First-principles data

Experiment gives the (110) surface of InAs (F-43m) an ionisation energy of 5.42 eV ((110) face). According to r2SCAN+rVV10, the (110) surface of InAs (indium arsenide) (InAs termination above InAs, from the bulk band edges) has an ionization energy of 5.07 eV.
According to r2SCAN+rVV10, C10H8Cl2N2OPb (C2) has an energy above hull of 278 meV/atom, a cohesive energy of 4.93 eV/atom, a density of 2.55 g/cm³ and a formation energy with spin-orbit coupling of -0.170 eV/atom.
According to r2SCAN with HSE06 band edges, Al on the Zn site (Al_Zn) in ordered ZnSe0.25S0.75 (R3m) (Wyckoff position 3a (0, 0, 0)) has a transition level below conduction band (+1/0) of 0.03 eV.
According to r2SCAN+rVV10 with HSE06 band edges, a Cd monovacancy (V_Cd) in BeCdSn2As4 (I-4) (remark: further charges may be stable) has a transition level above valence band (+1/0) of 0.18 eV, a transition level below conduction band (+1/0) of 0.65 eV, a transition level above valence band (0/-2) of 0.23 eV and a transition level below conduction band (0/-2) of 0.60 eV.
According to DFT-HSE06, a Mg self-interstitial (Mg_i) in MgHf2O5 (Cmcm) (remark: further charges may be stable) has a transition level above valence band (+2/0) of 5.43 eV and a transition level below conduction band (+2/0) of 1.02 eV.
At the DFT-r2SCAN level, the (11-20) surface of BaIrF6 (barium hexafluoroiridate(IV)) (R-3) (F termination above F, F and BaIr) shows a surface energy of 0.27 J/m².
According to DFT-r2SCAN, CsCl-type LaHg(110) (LaHg termination above LaHg) has a surface energy of 0.76 J/m².
In the lab, SiC (4H, P63mc) shows a defect level below the conduction band of 0.16 eV (for Ti, acceptor) and a defect level below the conduction band of 0.17 eV (for Ti, acceptor, electron trap, one of two levels). According to DFT-HSE06, Ti on the Si site (Ti_Si) in 4H-silicon carbide (P6_3mc) has a transition level above valence band (0/-1) of 3.02 eV and a transition level below conduction band (0/-1) of 0.12 eV.
According to DFT-r2SCAN, AgCu2MnSe4(110) (I-42m) (half a plane of Cu termination above Se) has a surface energy of 0.42 J/m².
According to r2SCAN+rVV10 with HSE06 band edges, interstitial Se in Bi2O2Se (C2/c) (in the growth that favours it most) (remark: further charges may be stable) has a formation energy with Fermi level at valence band top (charge 0) of 1.63 eV and a formation energy with Fermi level at valence band top (charge -1) of 3.27 eV.
According to DFT-r2SCAN, a neutral Al vacancy in Co2GaAl (P4/mmm) (Al-rich) (remark: ends as Co on Al's site beside a vacancy of Co) has a unrelaxed formation energy of 3.01 eV and a change of net moment of 1.5 μB.
According to r2SCAN with HSE06 band edges, an O monovacancy (V_O) in BaNbSbO6 (P-31c) (remark: further charges may be stable) has a zero phonon line (electron capture at charge +1) of 2.11 eV, a relaxation energy (electron capture at charge +1) of 1.42 eV, a mean phonon energy (electron capture at charge +1) of 47 meV, a lower bound on the Huang Rhys factor (electron capture at charge +1) of 30.2 and a classical barrier to nonradiative capture (electron capture at charge +1) of 0.08 eV.